Computed values

Mn2CoAl(110) in P4mm, film thickness 6.0 Å / SevenNet-l3i5 (machine-learned potential) / γ_surf 1.78 J m-2
NaH3N2C2O3 in P21/m / DFT-LDA / calculated largest energy gap near the Fermi level 2.148 eV / calculated gap between the highest occupied and lowest unoccupied levels 2.148 eV
CaCu2GaGe in Imm2, (100) surface, 12.0 Å film / HSE06 hybrid DFT / vacuum work function 3.41 eV
TiTaMn(110) in I4mm, film thickness 10.7 Å / BEEF-vdW / density of electronic states g(E) within roughly 0.2 eV on either side of the Fermi level 0.823 states/eV per atom
Ag5Se in P-62m, V_Se⁰, 36-atom supercell, Ag-rich conditions / HSE06 hybrid DFT (remark: doubtful: it includes the strain energy of another functional's geometry) / defect formation energy 0.70 eV
Fe2RuIr8 in C2/m / DFT (PBEsol) (remark: not the ground state) / magnetic moment per atom 0.41 μ_B/atom
Mg2Si in Fm-3m, (111) surface, 14.6 Å film / DFT-LDA / E_vac − E_VBM 3.48 eV
VSe2 in R3m, sheet, 1 layer / r2SCAN+rVV10 / largest atomic spin magnetic moment 1.128 μB
YScGa2N4 in P2/m, V_N⁰ (next to 3 Ga, 1 Sc and 2 Y), 32-atom supercell, referenced to the pure elements / MS-B86bl (remark: doubtful: it includes the strain energy of another functional's geometry) / defect formation energy 2.55 eV
La2W2O9 in P-1, Gd_La (site 1 of 2), 1 out of 4 / DFT (PBEsol) / ΔE_sub 0.65 eV
HfPd8Al2 in Immm / PET-MAD-S 1.6 (machine-learned potential) / volume per atom 15.4 Å3/atom
CdZn3Se4 in Cm, Cu substituting for Cd, 1 in 4 / DFT-LDA (remark: doubtful: the moment doesn't fit the electron count, so bands are partly filled on this k-mesh) / calculated largest energy gap near the Fermi level 0.575 eV / calculated gap between the highest occupied and lowest unoccupied levels 0.000 eV [experiment: CdZn3Se4 (alloy, F-43m): band gap 2.46 eV (film, 15 K, photoluminescence)]
Ta5Nb3Co8 in Cm / r2SCAN meta-GGA / formation enthalpy -0.12 eV per atom
β-gallium(II) selenide in P63/mmc, Al_Se, 1 out of 16 / optB86b-vdW / calculated gap between the highest occupied and lowest unoccupied levels 0.000 eV
Hf3ZrTiN5 in R3m, As_N (site 2 of 5), 1 out of 20 / r2SCAN+SOC / density of electronic states g(E) within roughly 0.4 eV on either side of the Fermi level 0.324 states/eV per atom
InSb2Se in R3m, nanosheet, 2-layer-thick film / rVV10 / cleaving energy 0.60 J m-2